First-principles data

PET-OMat-S (machine-learned potential) predicts that the (11-20) surface plane of Ge3Si2Sn (P3m1) (d_slab = 4.0 Å, hydrogen termination) has a surface energy γ relative to the bulk crystal and gas-phase H2 of 0.151 J m⁻².
AM05 gives Hf substituting for Y in YScInN3 (P3m1) (1 in 4) (remark: doubtful: it includes the strain energy of another functional's geometry) a ΔE_sub of -0.1 eV.
PET-OMAD-S (machine-learned potential) predicts that Ge3PbSi2Sn6 (C2) has a formation energy from the elements of 0.1 eV per atom.
DFT-r2SCAN gives Br2Cl6Li6V (Fm-3m) (remark: doubtful) a reciprocal of the direction-averaged inverse hole effective mass of 7.499 m0.
DFT-PBE predicts that BiF3 (Pnma) has a cell volume per atom of 15 Å³ per atom. As measured, BiF3 (Fm-3m) has a volume of 12.09 Å³/atom (295 K, diffraction).
DFT-PBEsol gives the (100) surface plane of Au2Ca2Pb (P4/mbm) (7.9 Å thick film) a workfunction of 3.3 eV.
PET-OMAD-S (machine-learned potential) gives the (11-20) surface of wurtzite SiGe (P63mc) (11.9 Å film, hydrogen-capped) a surface energy γ relative to the bulk crystal and gas-phase H2 of 0.230 J m⁻².
DFT-PBEsol gives GeNa4O6Si (Cm) a longitudinal acoustic velocity (polycrystalline average) of 5.862 km/s, a shear sound speed (polycrystalline) of 3.238 km/s and an elastic Debye temperature θD of 452.0 K.
PBE+D3(BJ) gives a (11-20) thin film of As2CdSi (thickness ≈ 8 Å, indices referred to the ordered cell) a computed E_gap of 0.4 eV.
PBE+D3(BJ) predicts that Al incorporated on the Si sublattice in orthorhombic S2Si (sublattice concentration 1/16) has a computed largest energy gap near the Fermi level of 2.539 eV and a computed ε(lowest unoccupied) − ε(highest occupied) of 0.000 eV.
r2SCAN+rVV10 predicts that Cl4I2Li3Na3 (P2/m) has a computed largest energy gap near the Fermi level of 3.694 eV and a computed ε(lowest unoccupied) − ε(highest occupied) of 3.694 eV.
PET-OMAD-S (machine-learned potential) gives a neutral Sn vacancy defect (site 2 of 2) in Ge2Sn (P3m1) (24-atom simulation cell, Sn-rich chemical potentials) an energy of formation of 1.6 eV.
DFT-PBE gives the (001) surface plane of FeNi2 (I4/mmm) (10.6 Å thick film) a magnetization M of 1.3 μB/atom.
DFT-r2SCAN gives O3TiZn (Pna21) (remark: doubtful) a reciprocal of the direction-averaged inverse hole effective mass of 3.469 m0.
HSEsol predicts that the (10-10) surface plane of O6TeW (R-3) (5.9 Å thick film) has a computed minimum direct band gap of 3.479 eV.
HSE06@PBE gives the (001) surface plane of alpha-cristobalite O2Si (P41212) (10.6 Å thick film) a CBM depth below vacuum of 3.8 eV. Measurements on O2Si (phase not stated) find an electron affinity of 0.9 eV.